Computed values

Measurements on unstrained ZrSi (B27, Pnma) find a band gap of 0 eV (metallic, no gap). With HSE06, we obtain for β-ZrSi (Cmcm) (-1% uniaxial strain along [001]) a calculated band gap E_g of 0.00 eV.
Calculations on Fe₃Co₃Ni intermetallic (Fmm2, #42) with MACE-MPA-0 (machine-learned potential) yield a lowest ω_opt(Γ) (< 0 if imaginary) of 23.07 1/cm.
Calculations on a 2D sheet of titanium tin selenide TiSn₃Se₈ with v2-sregTM yield an E_vac − E_F of 5.81 eV.
Calculations on Sn₃Se₅Te (Cm, #8) with r2SCAN+D3(BJ) (remark: doubtful: it includes the strain energy of another functional's geometry) yield a formation energy of -0.12 eV atom⁻¹.
Calculations on the beryllium cadmium mercury selenide BeCdHgSe₃ (Cm, #8) with PET-MAD-S 1.6 (machine-learned potential) yield a lowest ω_opt(Γ) (< 0 if imaginary) of 32.82 1/cm.
Experiment gives unstrained MoN (P63mc) a band gap of 0 eV (a metal, no gap). With TM, we obtain for the molybdenum nitride MoN (P6₃/mmc, #194) (under uniaxial strain of +2.4% in the [11̄00] direction) a calculated band gap E_g of 0.00 eV.
Calculations on the gadolinium scandium oxide Gd₂ScO₂ (I4/mmm, #139) with PBEsol yield a calculated density of 5.692 g cm⁻³, a mean distance to the closest neighbouring atom of 2.558 angstrom, a cell parameter a of 3.849 angstrom, a length of lattice vector c of 15.41 angstrom and a Sc-site bond length averaged over the 20 nearest neighbours of 4.030 angstrom.
Calculations on the scandium indium selenide ScInSe₂ (R3̄m, #166) with HSE06 yield an electron effective mass m* of 0.80 m₀.
Calculations on Au₂CO₃ (P2₁/m, #11) with TASK yield a calculated band gap E_g of 1.02 eV.
With r2SCAN, we obtain for γ′-Co₄N (remark: doubtful: two programs disagree under PBEsol) a reflectance at 589 nm of 54.56 % and an optical extinction coefficient at a wavelength of 589 nm of 3.116.
With r2SCAN, we obtain for A15 V₃Co (under uniaxial strain of +3% in the [110] direction) (remark: doubtful: the average over energy may be far from the value at the Fermi level itself, and can even change the other way) a density of states within about 0.2 eV of the Fermi energy of 0.674 states/eV per atom.
Calculations on the palladium lead arsenide Pd₅PbAs (P4/mmm, #123) with r2SCAN yield a calculated density of 11.48 g cm⁻³, a mean distance to the closest neighbouring atom of 2.606 angstrom, a cell parameter a of 4.042 angstrom, a length of lattice vector c of 7.208 angstrom and an As-site bond length averaged over the 8 nearest neighbours of 2.504 angstrom.
With MEAM (force field), we obtain for FePd₇ intermetallic (Fm3̄m, #225) a polycrystalline P-wave velocity of 4.686 km/s, a transverse sound velocity v_t of the polycrystalline aggregate of 2.054 km/s and a Debye temperature from elastic constants of 283.1 K.
With PBEsol, we obtain for the calcium lanthanum selenide CaLa₃Se₄ (Cmmm, #65) a calculated band gap E_g of 0.00 eV.
As measured, MgAl2O4 (cubic spinel, Fd-3m) has a refractive index of 1.72 (ceramic). With G0W0+BSE, we obtain for calcium titanate-type MgAl₂O₄ a binding energy E_b of the lowest-energy direct exciton of 0.605 eV, a photon energy of the first optically allowed exciton resonance of 7.611 eV and a RI at 589 nm (incl. excitons) of 1.703.
With PBEsol+DMFT, we obtain for La2MnIr3P4 (P-4m2) a largest lasting magnetic moment of any d shell in the paramagnetic regime of 1.204 μB, a largest instantaneous d-shell magnetic moment of 2.266 μB and a m*/m_band of 1.535.
With SCAN+rVV10, we obtain for Mg₆Ir₂Ag intermetallic (P3̄m1, #164) a formation energy of -0.33 eV atom⁻¹.
With rVV10, we obtain for TiTaSTe₃ (P3m1, #156) a density of states within about 0.2 eV of the Fermi energy of 0.689 states/eV per atom.
With PET-OMat-S+D3(BJ) (machine-learned potential), we obtain for Ca₂MnSbO₆ (C2/m, #12) (+3.6% shear, axes [001] and [010]) (remark: not the ground state) a strain energy of 3.608 meV/atom and a shear stress σ_s of 2.606 GPa.
Calculations on the scandium silver silicide Sc₃Ag₂Si₄ (C2/m, #12) with r2SCAN yield a density of states within about 0.2 eV of the Fermi energy of 0.347 states/eV per atom.
Calculations on NiAu₂AgIn₂ intermetallic (R3m, #160) with PBEsol yield a calculated band gap E_g of 0.00 eV.
With r2SCAN, we obtain for UCoSb (F-43m) (remark: doubtful) a density of states within about 0.2 eV of the Fermi energy of 2.158 states/eV per atom, a ⟨v_F⟩ of 0.576 10⁵ m/s, a spin polarisation in the vicinity of the Fermi level of 99.14 % and a largest local magnetic moment (spin contribution) of 2.342 μB.
With vdW-DF-C09, we obtain for the platinum copper silicide Pt₃CuSi₆ (R3̄m, #166) a density of states within about 0.2 eV of the Fermi energy of 0.210 states/eV per atom.
With DSH, we obtain for C2H3AgClN (P21/m) (at 4.5 GPa) a calculated band gap E_g of 5.57 eV.